Computed values

tetragonal Li8Mg4Hg3ZnP8 (#81) was studied in r²SCAN, where its volume equals 18.0 Å³ per atom. orthorhombic germanium diselenide (#72) was studied in HSE06, where its calculated band gap equals 1.90 eV. In the lab, GeSe2 (amorphous) shows an optical gap of 2.18 eV (298 K, Tauc gap). Within HSE06, triclinic PbYBiZrO6 (#2) is found to have a calculated least direct gap of 3.25 eV. monoclinic molybdenum monoboride(001) surface (#11) was studied in r²SCAN, where its work function equals 4.25 eV. Rb3Ca2VMo2O12 (C2/c) was studied in r²SCAN, where its density equals 3.65 g/cm³, its energy above competing phases equals 12 meV/atom and its cohesive energy equals 5.43 eV/atom. monoclinic CsMn2FeO6(001) surface (#12) was studied in r2SCAN+U, where its ionization potential equals 3.28 eV. orthorhombic Mg2Si5O12 (#21) was studied in r²SCAN, where its net moment equals 0.00 μB per atom. Within r2SCAN+U, orthorhombic MgVO3 (#63) is found to have a volume of 13.9 Å³ per atom. In the lab, MgVO3 (Cmmm) shows a volume of 13.88 Å³/atom (diffraction). Within r²SCAN, monoclinic lithium metavanadate (#14) (temperature: 300) is found to have a lattice thermal conductivity along c at 300 K by the Boltzmann equation in r2SCAN of 1.20 W/(m K). rhombohedral ZrSnSi2Se6 (#146) was studied in r2SCAN+rVV10, where its energy of formation equals -0.76 eV per atom. Within anisotropic Eliashberg theory in r2SCAN, hexagonal Ti3P2Se (#194) is found to have a superconducting temperature by anisotropic Eliashberg theory in r2SCAN of 0.0 K. Within PBEsol, trigonal Au10Ga2Al33N35 (#156) (wavelength: 555, thickness: 200) is found to have a least plasma energy over polarisations of 0.00 eV, a ratio of the second-greatest to the greatest of the three principal plasma energies of 1, a reflectance at 555 nm of 12 %, a plasmonic quality −ε1/ε2 at 555 nm of 0.00, a lightness L* of 42 and a redness a* of -2. Within PBEsol, trigonal Be12BC5 (#164) is found to have a volume of 6.8 Å³ per atom. BeO (P42/mnm) was studied in an optimally tuned hybrid, where its calculated band gap equals 10.98 eV. When BeO (P63mc) is measured, the band gap is 10.6 eV. rhombohedral BaPt2Ag (#166) was studied in r²SCAN, where its energy of formation equals -0.51 eV per atom. Within r2SCAN+DMFT at 600 K with a fixed double counting, paramagnetic, with an assumed rate for phonons, rhombohedral Ti6MnFe14Si7 (#148) (double counting: fixed, bands: r2scan, kelvin: 600) (remark: sensitive to the assumed scattering) is found to have a paramagnet's Seebeck coefficient at 600 K by DMFT of -99 μV/K. Within HSE06, tetragonal germanium dibromide (#136) is found to have a net moment of 0.00 μB per atom. Within r²SCAN, calcite-type scandium borate (temperature: 300, grain: 20) is found to have a lattice thermal conductivity along c at 300 K by the Boltzmann equation in r2SCAN of 17.15 W/(m K). Measurements on it find a thermal conductivity of 23 W/(m K) (along c, 300 K, absolute steady-state longitudinal heat flow). Zr2MoN2 (I4/mmm) was studied in PBEsol, where its bulk modulus equals 269 GPa. Within Boltzmann equation in r2SCAN+U, Cu2NiSnO4 (P2/m) (temperature: 300) (remark: without scattering by spins) is found to have a mean lattice thermal conductivity in r2SCAN+U at 300 K of 19.8 W/(m K), a lattice thermal conductivity in its worst direction at 300 K by the Boltzmann equation in r2SCAN+U of 13.10 W/(m K) and a ratio of the best direction's lattice thermal conductivity to the worst's at 300 K by the Boltzmann equation in r2SCAN+U of 2.37. Within r2SCAN+rVV10, monoclinic Cs2TeSeS(130) surface (#9) is found to have a surface energy of 0.32 J/m². Within Boltzmann equation in the hybrid HSE06, spinel zinc gallate (temperature: 300) is found to have a mean lattice thermal conductivity at 300 K by the Boltzmann equation in HSE06 of 23.40 W/(m K), a lattice thermal conductivity in HSE06 at 300 K in the worst direction of 23.4 W/(m K), a ratio of the best direction's lattice thermal conductivity to the worst's at 300 K by the Boltzmann equation in HSE06 of 1.00, a mean width of the phonons, as a share of their frequency, at 300 K by the Boltzmann equation in HSE06 of 1.59 % and a share of the lattice thermal conductivity that is tunnelling between modes at 300 K by the Boltzmann equation in HSE06 of 3.16 %. Experiment gives it a thermal conductivity of 22.1 W/(m K) (single crystal, 295 K, laser flash diffusivity). CuPtO2 (Pmna) (temperature: 300) was studied in r2SCAN+U (remark: without scattering by spins), where its lattice thermal conductivity in its best direction at 300 K by the Boltzmann equation in r2SCAN+U equals 57.11 W/(m K), its mean lattice thermal conductivity with one isotope of each element at 300 K by the Boltzmann equation in r2SCAN+U equals 52.52 W/(m K), its lattice thermal conductivity along a at 300 K by the Boltzmann equation in r2SCAN+U equals 57.11 W/(m K), its lattice thermal conductivity along b at 300 K by the Boltzmann equation in r2SCAN+U equals 41.90 W/(m K) and its lattice thermal conductivity along c at 300 K by the Boltzmann equation in r2SCAN+U equals 55.05 W/(m K). CuGeF6 (P-1) was studied in r2SCAN+U, where its density equals 4.47 g/cm³ and its energy above competing phases equals -77 meV/atom.